First-principles data

- RaSrZrO4 in C2/m: r2SCAN mean atomic volume 17 A^3/atom
- orthorhombic LuPrO3 in Cmcm: r2SCAN mean atomic volume 14 A^3/atom
- CaBe(CO3)2 in I-42d: r2SCAN mean atomic volume 11 A^3/atom
- orthorhombic HgLaCsTe3 in Cmcm: r2SCAN mean atomic volume 41 A^3/atom
- LiDy4CoO8 in C2/m: r2SCAN+U mean atomic volume 11 A^3/atom
- BaSnWN4 in I-4: HSE06 mean atomic volume 20 A^3/atom
- 1T-NiLi2O2: r2SCAN mean atomic volume 8 A^3/atom [lab value: NiLi2O2 (Immm): volume 9.39 Å³/atom (diffraction)]
- trigonal ScLiCs2I6 in P-3m1: r2SCAN+rVV10 mean atomic volume 40 A^3/atom
- tetragonal Nb2Rb2F11 in I4/mmm: r2SCAN mean atomic volume 19 A^3/atom
- rhombohedral Cs3OCl in R-3: r2SCAN mean atomic volume 39 A^3/atom [lab value: Cs3OCl (Pnma): volume 34.30 Å³/atom (diffraction)]
- rhombohedral calcium magnesium carbonate (CaMg(CO3)2) in R-3c: r2SCAN mean atomic volume 11 A^3/atom [lab value: CaMg(CO3)2 (R-3): volume 10.69 Å³/atom (diffraction)]
- KNaPdF4 in Pmmm: r2SCAN+rVV10 mean atomic volume 15 A^3/atom
- triclinic ZnNa4O3 in P-1: r2SCAN mean atomic volume 14 A^3/atom
- CeNi4Al in Cmmm: r2SCAN mean atomic volume 14 A^3/atom
- rhombohedral ScBe2F7 in R-3: r2SCAN mean atomic volume 15 A^3/atom
- tetragonal ZrRbCsI6 in P-4n2: r2SCAN+rVV10 mean atomic volume 43 A^3/atom
- tetragonal InCs2Cl5 in P4/mmm: r2SCAN+rVV10 mean atomic volume 34 A^3/atom
- La2Au7Sb3 in P321: PBE mean atomic volume 24 A^3/atom
- monoclinic MoY2Li2O5 in C2/c: r2SCAN+U mean atomic volume 13 A^3/atom
- tetragonal lutetium oxyiodide (LuOI) in P4/nmm: r2SCAN+rVV10 mean atomic volume 23 A^3/atom [lab value: volume 22.80 Å³/atom (293 K, diffraction)]
- CeV2O7 in Cmc21: r2SCAN+U mean atomic volume 12 A^3/atom
- Li4BiSe2Br3 in R-3m: r2SCAN+D4 mean atomic volume 22 A^3/atom
- CaSn2F6 in Ibam: PBE mean atomic volume 19 A^3/atom [lab value: CaSn2F6 (P-1): volume 16.73 Å³/atom (diffraction)]
- triclinic ScB2CO6 in P1: r2SCAN mean atomic volume 11 A^3/atom